Crystal, Symmetry, Case, Method, Atomic volume [Å3/atom], measured
InAl3P2Sb2, P3m1, -, HSE06, 26.1, -
monoclinic Ca₂Pd₂Zn intermetallic, C2/m, -, PET-OMAD-S (machine-learned potential), 20.6, -
orthorhombic ordered In₀.₅Al₀.₅As₀.₅Sb₀.₅, Pmm2, -, PET-MAD-S 1.6 (machine-learned potential), 28.6, -
hexagonal SrPt₂Hg₃ intermetallic, P6/mmm, -, BLYP, 25.5, -
rhombohedral ordered Mg₀.₂Hg₀.₈S₀.₈Se₀.₂, R3m, -, r2SCAN+D3(BJ), 25.6, -
orthorhombic SrNi₂SiGe, Fmm2, -, HSE06, 17.3, -
rhombohedral barium tin telluride (BaSnTe₂), R3̄m, -, LDA, 35.7, -
trigonal AlGeTe₃, P3̄1m, -, vdW-DF3-opt2, 29.8, -
cubic barium aluminum tantalum oxide (Ba₂AlTaO₆), Fm3̄m, pressurized to 5 GPa, r2SCAN, 12.4, -
half-Heusler NbIrGe, F-43m, -, PBE0+SOC, 17.7, NbIrGe (Pnma): volume = 15.52 Å³/atom (diffraction)
trigonal scandium indium aluminum nitride (ScInAlN₃), P3̄m1, -, PET-OMAD-S (machine-learned potential), 10.6, -
tetragonal Hf₅Cd intermetallic, P4/mmm, +2% [100] uniaxial strain, SevenNet-l3i5 (machine-learned potential), 22.4, -
Hf6CuAg5, Cmm2, -, r2SCAN+rVV10, 18.7, -
monoclinic ordered Cd₀.₄Zn₀.₆O, Cm, -2.4% [100] uniaxial strain, PET-MAD-S 1.6 (machine-learned potential), 13.2, -
orthorhombic rubidium sodium lithium hydride (RbNaLiH₃), Imm2, -, r2SCAN, 15.9, -
cubic ordered Hf₀.₅Zr₀.₅Ta₂, F4̄3m, -, r2SCAN, 20.0, -